First-principles data

hexagonal gallium nitride (space group P63mc) by HSE06 → calculated direct band gap 2.17 eV; vs lab value: GaN (wurtzite, P63mc): band gap = 3.4 eV (at Γ)
NaLuMg6S8 (space group R-3m) by HSE06 → calculated direct band gap 3.97 eV, mass per unit volume 2.76 g/cm³, signed distance to the hull of all other phases (positive above) 29 meV atom⁻¹
orthorhombic scandium tantalate (space group Cmmm) by r²SCAN → calculated direct band gap 3.13 eV
orthorhombic FLiBe (space group Cmcm) by HSE06 → calculated direct band gap 10.62 eV
monoclinic hafnium oxide (space group Pc) by PBE0 → calculated direct band gap 6.78 eV, mass per unit volume 10.33 g/cm³; vs lab value: HfO2 (monoclinic, P21/c): smallest direct gap = 5.61 eV (powder, 300 K, diffuse reflectance); HfO2 (phase not stated): density = 10.2 g/cm³
CuGaO2 (space group Pna21) by r2SCAN+U → calculated direct band gap 0.24 eV; vs lab value: band gap = 1.47 eV (powder, diffuse reflectance absorption edge)
tetragonal SnGeSi2 (space group I-42d) by HSE06 → calculated direct band gap 1.20 eV
tetragonal CuCdAuSiTe4 (space group I-4) by HSE06+D3 → calculated direct band gap 1.06 eV, mass per unit volume 6.72 g/cm³
half-Heusler TiPtGe (space group F-43m) by r²SCAN → calculated direct band gap 1.98 eV
orthorhombic IrPTe (space group Pbca) by HSE06 → calculated direct band gap 1.68 eV, mass per unit volume 10.44 g/cm³, signed distance to the hull of all other phases (positive above) 37 meV atom⁻¹
stannite Cu2CdSiTe4 by HSE06 → calculated direct band gap 1.28 eV
rhombohedral Li3Ti4PdPt3In3Sn (space group R3m) by HSE06 → calculated direct band gap 1.25 eV